{"compound": "Sb2Se2Te", "space_group": "R3m", "method": "HSE06@PBE", "remark": "doubtful: the step to a band edge, which was taken from another method's bands, may not hold here", "theoretical minimum direct band gap [eV]": 0.217}
{"compound": "SrCaTe2", "space_group": "P4/mmm", "system": "(110) surface, 12.9 Å film", "method": "HSE06@PBE", "theoretical minimum direct band gap [eV]": 2.677}
{"compound": "Bi5SbSeTe8", "space_group": "Cm", "method": "r2SCAN+D4", "theoretical minimum direct band gap [eV]": 0.347}
{"compound": "zinc-blende SiGe", "space_group": "F-43m", "method": "LDA", "theoretical minimum direct band gap [eV]": 1.470}
{"compound": "GeSiO4", "space_group": "Pc", "method": "HSE06@PBE", "theoretical minimum direct band gap [eV]": 6.238}
{"compound": "rock-salt zinc monoxide", "space_group": "Fm-3m", "system": "(110) face, 6.1 Å film", "method": "PBE+D3", "remark": "doubtful: the gap is so narrow that the bands may be crossed or inverted", "theoretical minimum direct band gap [eV]": 0.080, "lab value": "bulk ZnO (P63mc): band gap 3.44 eV (0 K)"}
{"compound": "monoclinic gallium sesquioxide", "system": "(100) face, 11.9 Å film", "method": "HSE06@PBE", "theoretical minimum direct band gap [eV]": 3.944, "lab value": "bulk Ga2O3 (β, C2/m): smallest direct gap 4.9 eV (ARPES)"}
{"compound": "magnesium zinc oxide (MgZnO2)", "space_group": "P3m1", "system": "(11-20) face, 9.8 Å film", "method": "revPBE", "theoretical minimum direct band gap [eV]": 2.162, "lab value": "MgZnO2 (alloy, P63mc): band gap 4.5 eV (film)"}
{"compound": "cesium potassium bromide (CsKBr2)", "space_group": "R-3m", "system": "(11-20) face, 9.9 Å film", "method": "PBE", "theoretical minimum direct band gap [eV]": 3.794}
{"compound": "LiGe2N3", "space_group": "Cmc21", "system": "(110) surface, 14.3 Å film", "method": "HSE06+D3(BJ)", "theoretical minimum direct band gap [eV]": 3.949, "lab value": "LiGe2N3 (Cmc21): optical gap 3.9 eV (at room temperature, by diffuse reflectance, on a powder)"}
{"compound": "ilmenite sodium metaantimonate", "system": "(11-20) face, 8.0 Å film", "method": "PBEsol", "theoretical minimum direct band gap [eV]": 1.952, "lab value": "bulk NaSbO3 (ilmenite, R-3): band gap 3.6 eV"}
{"compound": "rhombohedral Sb2Se3", "space_group": "R-3m", "system": "sheet, 1 layer", "method": "HSE06", "theoretical minimum direct band gap [eV]": 1.223, "lab value": "bulk Sb2Se3 (Pnma): smallest direct gap 1.22 eV"}
{"compound": "Cd3SeTe2", "space_group": "Imm2", "system": "(010) face, 13.5 Å film", "method": "HSE06@PBE", "theoretical minimum direct band gap [eV]": 1.734}
{"compound": "HfSSe", "space_group": "P3m1", "system": "sheet, 1 layer", "method": "HSE06", "theoretical minimum direct band gap [eV]": 2.424}
{"compound": "WSeTe", "space_group": "R3m", "system": "sheet, 2 layers", "method": "PBE0@PBE", "theoretical minimum direct band gap [eV]": 2.085}
{"compound": "CdSiNSb", "space_group": "P3m1", "system": "(11-20) face, 7.8 Å film", "method": "LDA", "theoretical minimum direct band gap [eV]": 1.049}
{"compound": "lithium metahafnate (Li2HfO3)", "space_group": "C2/c", "method": "HSE06@PBE", "theoretical minimum direct band gap [eV]": 6.331}
{"compound": "cubic Cs3AlF6", "space_group": "Fm-3m", "system": "(110) surface, 9.8 Å film", "method": "PBE0@PBE", "theoretical minimum direct band gap [eV]": 7.589}
{"compound": "potassium tetrafluorogallate (KGaF4)", "space_group": "I-4m2", "system": "(100) face, 11.2 Å film", "method": "PBEsol", "theoretical minimum direct band gap [eV]": 4.913}
{"compound": "HfZrO4", "space_group": "I41/a", "system": "(110) surface, 5.3 Å film", "method": "LDA", "theoretical minimum direct band gap [eV]": 2.804}
{"compound": "MgCdI4", "space_group": "C2/m", "system": "sheet, 1 layer", "method": "PBE0@PBE", "theoretical minimum direct band gap [eV]": 4.215}
{"compound": "tantalum niobium nitride (TaNbN2)", "space_group": "Imm2", "method": "LAK", "theoretical minimum direct band gap [eV]": 0.938}
{"compound": "Pb2SSe", "space_group": "Pmn2_1", "method": "PBE", "theoretical minimum direct band gap [eV]": 0.267, "lab value": "PbS0.5Se0.5 (alloy, Fm-3m): band gap 0.33 eV (300 K)"}
{"compound": "tin silicide (SnSi3)", "space_group": "C2/m", "system": "(100) face, 6.6 Å film, hydrogen-capped", "method": "rev-vdW-DF2", "theoretical minimum direct band gap [eV]": 1.237}